DFT results

| crystal | space group | system | experiment | method | volume per atom [Å³ per atom] |
|---|---|---|---|---|---|
| MgSn2As2 | R-3m | - | - | r2SCAN | 24.1 |
| Bi2Mn4O9 | C2/c | - | - | HSE06 | 12.2 |
| Mg2Rh2O5 | P1 | nonmagnetic calculation | - | r2SCAN+U | 10.1 |
| GeV2O6 | P4_2/mnm | - | - | r2SCAN+U | 9.6 |
| Tm3ScS6 | C2/m | - | - | r2SCAN | 23.4 |
| Y2Zn2Se5 | Pmn2_1 | - | - | r2SCAN+rVV10 | 25.9 |
| Ba2Fe3IrAs4 | P2 | - | - | r2SCAN | 21.2 |
| BaFe2O4 | R-3m | - | BaFe2O4 (Cmc21): volume = 15.40 Å³/atom (diffraction) | r2SCAN | 24.1 |
| Hf2FeAs2 | P6_3/mmc | - | - | r2SCAN | 17.1 |
| Co7Pt | Fm-3m | - | - | r2SCAN | 11.6 |
| ZnSnO | I4/mmm | - | - | r2SCAN+rVV10 | 16.4 |
| NbCr4C3 | R-3m | - | - | r2SCAN | 11.1 |
| SrCu2F6 | C2/c | - | - | r2SCAN | 13.5 |
| rutile-type ZrO2 | - | nonmagnetic calculation | ZrO2 (P21/c): volume = 11.70 Å³/atom (diffraction) | r2SCAN | 12.9 |
| Ga2SiO5 | Cmc21 | - | - | r2SCAN | 13.5 |
| RhAu3Sb2 | P21/c | - | - | r2SCAN+rVV10 | 19.8 |
| CuAu2GeP2 | Cmmm | - | - | r2SCAN+rVV10 | 17.6 |
| DyZr3N2 | C2/c | - | - | r2SCAN | 16.9 |
| Sc2O2(SeO3) | P-1 | nonmagnetic calculation | - | r2SCAN+rVV10 | 13.6 |
| YBiIrSe5 | C2/m | - | - | r2SCAN+rVV10 | 23.5 |
| Ge2TaO6 | P-31m | - | - | r2SCAN | 10.1 |
| Al2RuO6 | Pbcn | - | - | r2SCAN | 9.3 |
| Ta3C2 | P4/nmm | - | - | r2SCAN | 12.6 |
| NbCrPt5 | P6/mmm | - | - | r2SCAN | 16.2 |
| Bi4Se5 | P2_1/m | - | - | r2SCAN+rVV10 | 29.5 |
| PtWSe3 | P3 | - | - | r2SCAN+rVV10 | 21.0 |
| MgVO2 | R-3m | - | - | r2SCANh | 9.5 |
| LaInSe3 | Pnma | - | - | r2SCAN+rVV10 | 26.4 |
| Rh2WO7 | Pc | - | - | r2SCAN+rVV10 | 10.9 |
| NiSnSb2 | Immm | - | - | r2SCAN | 23.9 |
| CrNbRuSe6 | P-1 | - | - | r2SCAN+rVV10 | 21.2 |
| MnScTiO5 | Cmc21 | - | - | r2SCAN+U | 12.1 |